Computed values

The (100) face of MnP-type nickel monosilicide (No. 62) (slab thickness = 12.7 Å) was studied in PW91 (remark: doubtful: it includes the strain energy of another functional's geometry), where its surface energy σ equals 2.04 J/m².

Within r²SCAN+rVV10, the (110) face of B3 magnesia (slab thickness = 8.0 Å) is found to have a theoretical energy band gap of 3.41 eV. In the lab, bulk MgO (Fm-3m) shows a band gap of 7.8 eV.

Hf-site Nb in tetragonal hafnium dioxide (1 of 8 replaced) was studied in DFT (PBEsol) (remark: doubtful: it includes the strain energy of another functional's geometry), where its substitutional energy equals 3.64 eV.

indium sulphide (No. 8) was studied in r²SCANh, where its theoretical energy band gap equals 1.83 eV. When In2S3 (beta, tetragonal, I41/amd) is measured, the band gap is 2.0 eV (single crystal, optical absorption).

The (110) face of BeZnO2 (No. 122) (slab thickness = 9.0 Å) was studied in PBE+D3(BJ), where its theoretical energy band gap equals 2.78 eV.

Within PW91, Al4P2AsSb (P-42m) is found to have a theoretical max. energy gap near EF of 0.595 eV and a theoretical highest occupied to lowest unoccupied eigenvalue gap of 0.595 eV.

Pb-site Bi (site 2 of 2) in Pb2SnTiO6 (No. 160) (1 of 6 replaced) was studied in DFT (LDA), where its theoretical max. energy gap near EF equals 2.381 eV and its theoretical highest occupied to lowest unoccupied eigenvalue gap equals 0.000 eV.

The (100) face of PtPdSi2 (No. 31) (slab thickness = 3.6 Å) was studied in PET-MAD-S 1.6 (machine-learned potential), where its surface energy σ equals 1.29 J/m².

The (001) surface of IrPd2NiGe2 (P-4m2) (19.1 Å film) was studied in DFT (PBEsol), where its average nearest-neighbor distance ⟨dNN⟩ equals 2.454 Å, its slab thickness between the outermost nuclei equals 16.94 Å and its shortest interatomic distance d_min equals 2.415 Å.

S-site P (next to 1 Cd and 3 Mg) in MgCdS2 (No. 156) (1 of 18 replaced) was studied in DFT (r2SCAN), where its substitutional energy equals 3.36 eV.

The (11-20) face of VNbCN (No. 156) (slab thickness = 8.7 Å) was studied in SevenNet-0 (machine-learned potential), where its surface energy σ equals 1.99 J/m².

A sheet of 3R-NbSe2 (R3m) (1 layer) was studied in PBE+D3(BJ), where its cleavage energy Ecl equals 0.60 J/m².

Within DFT (r2SCAN), Nd2NiO4 (No. 139) is found to have a N(E) within ~0.4 eV of EF of 0.897 states/eV per atom, a spin polarization P close to the Fermi level of 79.80 % and a maximum local spin moment of 2.560 μB. Experiment gives Nd2NiO4 (P42/ncm) an ordered moment of 3.2 μB (for Nd, at 1.5 K, by neutron diffraction, on a polycrystal).

The (100) face of chalcostibite copper antimony disulfide (slab thickness = 15.0 Å) was studied in r²SCAN+rVV10, where its theoretical minimum direct energy gap equals 0.701 eV. Measurements on bulk CuSbS2 (Pnma) find a smallest direct gap of 1.45 eV (powder, diffuse reflectance).

Within SevenNet-0 (machine-learned potential), epsilon-Ti2N (P42/mnm) is found to have a mean atomic volume of 12.4 Å³ per atom. When it is measured, the volume is 12.37 Å³/atom (diffraction).

Within hybrid DFT (HSE06), an ultrathin sheet of tungsten disulphide is found to have an IP of 6.12 eV.